Calculated properties

With PET-OMAD-S (machine-learned potential), we obtain for InPt2Si2 (space group No. 12) a mean atomic volume of 17.0 A^3/atom.
Calculations on GeHfPd (space group No. 216) with AM05 yield a conduction-band effective mass of 0.64 m_0.
With r2SCAN+rVV10, we obtain for MgSe3Te2Zn4 (space group No. 160) (+2% biaxial strain in the (0001) plane) an energy difference ΔE with respect to the unstrained lattice of 6.677 meV/atom and a mean in-plane stress (negative in compression) of 2.031 GPa.
With MEAM (force field), we obtain for NTi a mean atomic volume of 9.5 A^3/atom. Measurements on it find a volume of 9.49 Å³/atom (diffraction).
Calculations on C2Ge3Sn (space group No. 156) (at 7.5 GPa) with PET-MAD-S 1.6 (machine-learned potential) (remark: without LO-TO splitting) yield a highest-frequency Γ mode without LO–TO splitting of 721 cm-1.
Calculations on Ag2CoSe4Sn (space group No. 82) with PET-OMat-S (machine-learned potential) (remark: not the ground state) yield a formation energy from the elements of -0.21 eV atom⁻¹.
Calculations on H2SeSr2 (space group No. 164) with MACE-MPA-0 (machine-learned potential) (remark: without LO-TO splitting) yield a highest-frequency Γ mode without LO–TO splitting of 869 cm-1.
With PBEsol, we obtain for Ti2WAl5 (space group Pmm2) a formation energy from the elements of -0.27 eV atom⁻¹.
Calculations on CaTiF6 (space group Fm-3m) with vdW-DF-cx yield a formation energy from the elements of -3.79 eV atom⁻¹.
With r2SCAN, we obtain for Rb4SeTe (space group No. 166) a unit-cell parameter a of 5.872 angstrom, a c-axis length of 28.76 angstrom, a ρ_calc of 3.182 g cm⁻³, a mean nearest-neighbor separation of 3.527 angstrom and an average bond length from Rb to its 4 closest atoms of 3.597 angstrom.
With r2SCAN, we obtain for CuGeSb (space group No. 198) a lowest zone-centre optic mode frequency (negative when imaginary) of 45.44 cm-1.
With PBEsol, we obtain for In4SnSb (space group P4/mmm) a mean atomic volume of 26.0 A^3/atom.